Computed values

[DFT-PBE] indium aluminum phosphide In2AlP3 in #119: calculated band gap = 1.35 eV
[DFT (LDA)] tetragonal perovskite PbTiO3, (110) biaxial strain, ε∥ = +2%, ε⊥ = 0: calculated band gap = 1.92 eV
[DFT (LDA)] Ag in #191: calculated band gap = 0.00 eV; vs experiment: Ag (Fm-3m): band gap = 0 eV (a metal, no gap)
[DFT-PBE] La2O2Se in P-3m1, -1% uniaxial strain along [0001]: calculated band gap = 2.52 eV